Simulation summary

Q: What does GGA-PBEsol give for In2AsSb (P-4m2)?
A: The V/N is 31 Å³ per atom.

Task: estimate the optB88-vdW result for TaCd3 (I4/mmm, No. 139) (at 8 GPa).
Answer: D(E) averaged from about 0.2 eV below to about 0.2 eV above E_F 0.804 states/eV per atom and ⟨v_F⟩ 3.544 10⁵ m/s

Task: estimate the PET-OMat-S (machine-learned potential) result for InBAsP (Pmm2, No. 25).
Answer: V/N 19 Å³ per atom

In the lab, VSe (P63/mmc) at ambient pressure shows a volume of 16.59 Å³/atom (diffraction).
Q: What does MACE-MPA-0 (machine-learned potential) give for VSe (Cmcm) (at 4 GPa) (remark: doubtful: it relaxed to a cell whose proportions differ from the given one's by over 8%)?
A: The V/N is 17 Å³ per atom.

Q: What does MACE-MPA-0 (machine-learned potential) give for AlTiO3 (R3c, No. 161)?
A: The polycrystalline shear modulus in the Voigt-Reuss-Hill approximation is 81.17 GPa, the VRH-averaged elastic modulus E is 214.1 GPa, the stiffness matrix element C11 is 354.9 GPa, the stiffness matrix element C12 is 187.1 GPa, the stiffness matrix element C13 is 118.8 GPa and the stiffness matrix element C33 is 260.9 GPa.

Task: estimate the r²SCAN result for InGaTeSe (Ima2) (+1% uniaxial strain along [100]).
Answer: longest In–neighbour distance in the first coordination sphere 3.599 Å and ⟨ε_⊥⟩ -0.266 %

Q: What does LDA give for WMo3S8 (P-6m2) (-2.4% biaxial strain in the (0001) plane)?
A: The frequency of the lowest Γ-point optical mode (negative values denote imaginary frequencies) is 27.89 cm⁻¹.

Q: What does GGA-PBEsol give for Cu5In3O4 (C2/m, No. 12) (at 5 GPa)?
A: The D(E) averaged from about 0.4 eV below to about 0.4 eV above E_F is 0.145 states/eV per atom.

Task: estimate the rSCAN result for an ultrathin sheet of ReSnS4.
Answer: work function φ 5.7 eV

Task: estimate the HSE03 result for InCu2ScO4 (P-3m1, No. 164).
Answer: calculated min. direct gap 3.051 eV

Q: What does GGA-PBE give for FeAuOSe (Cmme, No. 67)?
A: The formation energy is -0.3 eV atom⁻¹.

Q: What does r²SCAN+rVV10 give for SnMgSeTe (P-6m2, No. 187) (at 1.5 GPa)?
A: The calculated band-gap energy is 0.0 eV.

Task: estimate the GGA-PBE result for In7NaK (P3m1, No. 156).
Answer: calculated band-gap energy 0.0 eV

Task: estimate the GGA-PBEsol result for WGeSi (Cm, No. 8).
Answer: D(E) averaged from about 0.2 eV below to about 0.2 eV above E_F 0.135 states/eV per atom

Task: estimate the SevenNet-l3i5+D3(BJ) (machine-learned potential) result for GaInS2 (P-6m2, No. 187) (-1.5% uniaxial strain along [0001]).
Answer: energy difference ΔE with respect to the unstrained lattice 0.827 meV atom⁻¹ and longitudinal stress in uniaxial tension (+) or compression (−) -0.757 GPa

Q: What does PBE0@PBE give for cubic ZrSrO3 (at 3 GPa)?
A: The calculated min. direct gap is 6.293 eV.